MoSeTe, sheet by r²SCAN (remark: doubtful) -> E_vac − E_VBM 4.95 eV
AlN in F-43m by GW (G₀W₀@PBE) -> calculated E_g 4.78 eV; vs experiment: band gap 5.34 eV (zincblende)
tetragonal LaOF, v_F (q = 0) center, 24 atoms per supercell by PBEsol -> average outward breathing displacement of the defect's nearest neighbours -0.006 Å, largest displacement magnitude among host-lattice atoms 0.036 Å
InAlS₃ in Cm, monoclinic, sheet, 2-layer by PBE+D3(BJ) -> calculated direct band gap 1.775 eV
L21 TiCo₂Sn, (1 1 0) face, 6.5 Å thick by PBE -> average nearest-neighbor distance ⟨d_NN⟩ 2.521 Å, film thickness (nucleus to nucleus) 4.774 Å, closest atom–atom distance 2.452 Å
hexagonal GdCl₃, (0001) face, 8.1 Å thick by PBE -> average nearest-neighbor distance ⟨d_NN⟩ 2.713 Å, film thickness (nucleus to nucleus) 6.679 Å, closest atom–atom distance 2.686 Å
LiYS₂ in R3̄m, rhombohedral, (112̄0) face, 3.9 Å thick by GLLB-SC -> calculated E_g 5.55 eV
GeSi5N8 in Pm, neutral Si vacancy (site 3 of 5), 28-atom cell by HSE06 (remark: doubtful) -> net magnetic moment of the simulation cell (spin only) 4 μ_B, largest single-site spin moment (m_max) 0.679 μ_B
ordered Ga₀.₃₇₅Al₀.₆₂₅Sb in Cm, monoclinic by r²SCAN -> Sb–neighbour distance averaged over the 4 closest atoms 2.670 Å
Pt₁₀HgPbSi₂ in Pmmm, orthorhombic, v_Si (q = 0) center, 28 atoms per supercell by PBEsol -> average outward breathing displacement of the defect's nearest neighbours -0.081 Å, largest displacement magnitude among host-lattice atoms 0.087 Å
w-BN in P63mc, (10-10) surface, 6.6 Å film by PBE -> calculated E_g 4.48 eV; vs experiment: bulk BN (phase not stated): band gap 6.0 eV (indirect)
columbite-type SnO₂, (1 0 0) face, 9.5 Å thick by HSE06@PBE -> calculated direct band gap 2.869 eV; vs experiment: SnO2 (Pbcn): band gap 3.79 eV (film, (100) face, optical transmittance)
wurtzite GaP, (112̄0) face, 3.8 Å thick by rSCAN -> E_vac − E_VBM 6.10 eV; vs experiment: GaP (F-43m): ionisation energy 6 eV (approximate)
HfGeZrTiO₈ in Pm, monoclinic by HSE06 (remark: doubtful: it includes the strain energy of another functional's geometry) -> formation energy referenced to the P2/m phases of Hf₂ZrTiO₈ and Ge₂ZrTiO₈ 11.52 meV per atom
SnGe2SeTe2 in P3m1, Sb substituting for Ge (3-fold site), 1 in 8 by PET-OMat-S (machine-learned potential) -> substitution energy 0.41 eV
CoRu in P4/mmm, tetragonal by r2SCAN+rVV10 (remark: doubtful) -> largest single-site spin moment (m_max) 1.300 μ_B